1. CB4Cl6O (space group R3m), P = 1.5 GPa: rVV10 volume 19.0 Å3/atom [lab value: CB4Cl6O (R3m) at ambient pressure: volume 22.69 Å³/atom (292 K, diffraction)]
2. CeZnIn (space group P63/mmc), +0.75% (11-20) biaxial strain: PBEsol volume 22.7 Å3/atom
3. Hg3Zn3Se4Te2 (space group Cm), +1.6% (100) biaxial strain: PET-MAD-S 1.6+D3(BJ) (machine-learned potential) volume 27.9 Å3/atom
4. Mg2PtPd3 (space group Cmmm), +0.75% (001) biaxial strain: r2SCAN+SOC volume 15.5 Å3/atom
5. Sr2IrAl2 (space group C2/m): GAM (remark: doubtful: it relaxed to a cell whose proportions differ from the given one's by over 8%) volume 25.7 Å3/atom
6. 1T-HfS2, ε_[0001] = -2%, uniaxial: rev-vdW-DF2 volume 21.6 Å3/atom
7. Zr5Zn (space group P4/mmm): MACE-MPA-0 (machine-learned potential) volume 21.8 Å3/atom
8. Sc5Ir4Ga (space group P4/mmm): PBEsol volume 16.6 Å3/atom